Computed values

We ran GFN1-xTB (tight binding) on titanium(IV) oxide(B) (C2/m, no. 12) (-2% [010] uniaxial strain) and found that its average volume per atom is 10.5 Å3/atom. Experiment gives unstrained TiO2 (P42/mnm) a volume of 10.39 Å³/atom (300 K, diffraction).
When boron nitride (F-43m, no. 216) is calculated with PET-OMAD-S (machine-learned potential), the Voigt–Reuss–Hill shear modulus is 337.3 GPa, the Young's modulus (Voigt–Reuss–Hill average) is 772.9 GPa, the elastic modulus C11 is 708.0 GPa, the elastic modulus C12 is 191.6 GPa, the elastic modulus C44 is 403.3 GPa and the Poisson's ratio νH in the Hill approximation is 0.146. Measurements on BN (F-43m) find a shear modulus of 410 GPa (zincblende, ceramic, resonance ultrasound spectroscopy with micromechanics correction), a Young's modulus of 850 GPa (cubic, ceramic, 298 K), a C11 of 820 GPa (cubic, 298 K), a C12 of 190 GPa (cubic (c-BN)), a C44 of 480 GPa and a Poisson's ratio of 0.12 (cubic, polycrystal, 298 K).
We ran PET-OMat-S (machine-learned potential) on C3NbTa2 (P-62m, no. 189) and found that its Voigt–Reuss–Hill shear modulus is 134.7 GPa, its Young's modulus (Voigt–Reuss–Hill average) is 345.0 GPa, its elastic modulus C11 is 405.4 GPa, its elastic modulus C12 is 191.6 GPa, its elastic modulus C13 is 144.1 GPa and its elastic modulus C33 is 611.5 GPa.
We ran RPBE on GaVS4 (Cmmm) (at 5 GPa) and found that its mean density of states in a window of roughly ±0.2 eV centred on EF is 0.388 states/eV per atom.
We ran PBE+D3(BJ) on AlAsGaSb (R3m, no. 160) (-2% (0001) biaxial strain) and found that its average volume per atom is 25.4 Å3/atom.
When Pt3SSe9V2 (P3m1, no. 156) is calculated with optB88-vdW, the theoretical band gap is 0.00 eV.
We ran GGA-PBE on AlAsNSb (P3m1, no. 156) (in the GaAlNAs lattice) and found that its average nearest-neighbor distance ⟨dNN⟩ is 2.052 angstrom and its mean Sb-site bond distance (CN = 3) is 2.146 angstrom.
We ran GGA-PBE on H2Li2OS (Pm, no. 6) and found that its enthalpy of formation is -1.07 eV atom⁻¹.
We ran r²SCAN on Zn6WO8 (Fm-3m) and found that its K0 is 129 GPa.
When CoNi3Si8 (C2/m) is calculated with GFN1-xTB (tight binding), the average volume per atom is 14.5 Å3/atom.
We ran GGA-PBE on AuNiSn8 (C222, no. 21) (in the PdAuSn8 lattice) and found that its mean density of states in a window of roughly ±0.2 eV centred on EF is 0.402 states/eV per atom.
We ran LDA on FeMn (P4/mmm, no. 123) (remark: doubtful) and found that its mean density of states in a window of roughly ±0.2 eV centred on EF is 1.433 states/eV per atom and its average Fermi velocity is 3.330 10⁵ m/s.
We ran PET-OMat-S (machine-learned potential) on GaTa3 (Pm-3n, no. 223) and found that its enthalpy of formation is -0.09 eV atom⁻¹.
When BaCaTi2O6 (P4/mmm) is calculated with GGA-PBE, the average volume per atom is 12.3 Å3/atom.
When Ba2AlTaO6 (P4/mmm) is calculated with GGA-PBE, the lowest ω_opt(Γ) (< 0 if imaginary) is 96.29 cm-1, the mean clamped-ion dielectric constant is 4.900 and the directionally averaged long-wavelength refractive index is 2.214.
We ran GGA-PBEsol on Au2GaGd2P (P-6m2, no. 187) (external pressure of 4 GPa) and found that its change in cell volume is -4.040 %.
When F7MnTlV (Cmcm, no. 63) is calculated with r²SCAN, the magnetization M is 0.60 Bohr magnetons per atom.
We ran r²SCAN on Hf2CSi (Imm2) and found that its mean density of states in a window of roughly ±0.2 eV centred on EF is 0.683 states/eV per atom and its average Fermi velocity is 3.427 10⁵ m/s.
When tetragonal scheelite bismuth vanadium tetraoxide (-0.75% [110] uniaxial strain) is calculated with GGA-PBEsol, the E(ε) − E(0) is 0.357 meV atom⁻¹ and the σ (uniaxial, tension positive) is -1.183 GPa.
We ran HSE on cubic O3SrV (FM state) (remark: doubtful) and found that its maximum site-projected spin moment is 0.868 Bohr magnetons.
When FeO (P42/mmc) is calculated with GGA-PBE (remark: not the ground state), the magnetization M is 1.07 Bohr magnetons per atom.
When potassium metaantimonate (Pnma, no. 62) (-1.2% (100) biaxial strain) is calculated with GGA-PBEsol, the average volume per atom is 12.4 Å3/atom. In experiments on unstrained KSbO3 (R-3), the volume is 15.11 Å³/atom (diffraction).
When BeCa3F8 (Cmmm, no. 65) is calculated with PET-MAD-S 1.6 (machine-learned potential), the lowest ω_opt(Γ) (< 0 if imaginary) is -293.6 cm-1.
When Al2As3Ga (P3m1, no. 156) is calculated with RPBE, the K0 is 62 GPa.
When cubic SrTiO3 (Pm-3m) is calculated with r²SCAN, the average volume per atom is 12.0 Å3/atom. Experiment gives SrTiO3 (Pm-3m) a volume of 11.91 Å³/atom (diffraction).
When Nb2O10PTa (Pm, no. 6) is calculated with GGA-PBEsol, the enthalpy of formation is -2.43 eV atom⁻¹.
We ran LDA on Al2O6ScY (P-3m1, no. 164) (external pressure of 5 GPa) and found that its theoretical band gap is 4.24 eV.
When GeO6Si2 (C2, no. 5) (-2.4% axial strain along [001] at fixed cross-section) is calculated with GGA-PBE, the E(ε) − E(0) is 2.781 meV atom⁻¹ and the σ (uniaxial, tension positive) is -2.381 GPa.
When GaIn3P4 (P-43m, no. 215) (-2% [110] uniaxial strain) is calculated with MACE-MPA-0+D3(BJ) (machine-learned potential), the average volume per atom is 24.3 Å3/atom.
We ran GGA-PBE on N4Ti2VZr (P2/m, no. 10) (-2% (010) biaxial strain) and found that its mean density of states in a window of roughly ±0.2 eV centred on EF is 0.419 states/eV per atom, its spin polarisation of the electronic states near the Fermi level is 4.24 % and its maximum site-projected spin moment is 1.235 Bohr magnetons.
We ran GGA-PBEsol on strontium chromium rhenium oxide (Fm-3m, no. 225) (remark: doubtful) and found that its unit-cell parameter a is 7.766 angstrom, its crystal density is 7.224 g/cm^3, its average nearest-neighbor distance ⟨dNN⟩ is 2.095 angstrom, its smallest first-neighbour distance of strontium is 2.746 angstrom and its d_max from Sr to its first coordination shell is 2.746 angstrom. As measured, it has a = 7.815 Å (powder, X-ray diffraction).
When HgSe6Zn5 (Pm, no. 6) (+1% (001) biaxial strain) is calculated with LDA, the mh* (harmonic average over directions) is 0.157 m₀, the E(ε) − E(0) is 1.801 meV atom⁻¹ and the mean biaxial stress (tension positive) is 1.246 GPa.